Q: What does r2SCAN+U give for tetragonal Cr3F12Li2Na2 (P4_2/n, tetragonal)?
A: The density is 3.45 g/cm³ and the energy above competing phases is 44 meV/atom.

Task: estimate the PBE result for NiO (Fm-3m).
Answer: largest atomic moment 1.37 μB, magnetisation 0.00 T and lead of parallel spins over the best other order -263 meV per magnetic atom
In the lab, it shows an ordered moment of 1.81 μB (single crystal, for Ni, form factor extrapolated to Q = 0, neutron diffraction).

Task: estimate the r2SCAN result for monoclinic Cu2O10P2U (C2/m, monoclinic).
Answer: net moment 0.00 μB/atom

Task: estimate the the learned potential PET-OMATPES, at its own relaxed structure and not DFT's result for Bi2FeGaO6 (C2/m).
Answer: volume in a learned potential, at its own relaxed structure 14.26 Å³ per atom, formation energy in a learned potential, at its own relaxed structures -1.529 eV per atom and energy above rivals in a learned potential, at its own relaxed structures 31 meV per atom

Q: What does PBE give for L12 ScIr3 (Pm-3m)?
A: The shear modulus is 116.2 GPa and the Young's modulus is 301 GPa.

Q: What does r2SCAN give for rhombohedral GdRbS2 (R-3m, rhombohedral)?
A: The computed band gap is 2.74 eV.
In experiments on GdRbS2 (R-3m), the optical gap is 3.86 eV (at room temperature, from photoluminescence excitation spectra, on an Eu-doped single crystal).

Q: What does HSEsol give for monoclinic Ge2Se5Tl2 (C2/c, monoclinic)?
A: The computed band gap is 2.13 eV.
In experiments on Ge2Se5Tl2 (monoclinic), the band gap is 2.0 eV.

Q: What does r2SCAN+U give for geikielite (MgO3Ti) (R-3, rhombohedral)?
A: The volume is 10.3 Å³/atom.
Measurements on MgO3Ti (R-3) find a volume of 10.25 Å³/atom (diffraction).

Q: What does r2SCAN+D3 give for orthorhombic AuITe2 (Pmma, orthorhombic)?
A: The computed band gap is 0.00 eV.

Q: What does HSEsol give for rhombohedral Rb3Sb7 (R3m, rhombohedral)?
A: The computed least direct gap is 1.75 eV, the density is 4.27 g/cm³ and the energy above competing phases is 46 meV/atom.

Task: estimate the r2SCAN result for cubic MoRh3 (Pm-3m, cubic).
Answer: volume 14.0 Å³/atom
In the lab, MoRh3 (P63/mmc) shows a volume of 14.02 Å³/atom (diffraction).

Task: estimate the r2SCAN result for Na2SnF6 (P42/mnm).
Answer: density 3.61 g/cm³, energy above competing phases -61 meV/atom and cohesive energy 4.13 eV/atom
In experiments on Na2SnF6 (tetragonal), the density is 3.64 g/cm³.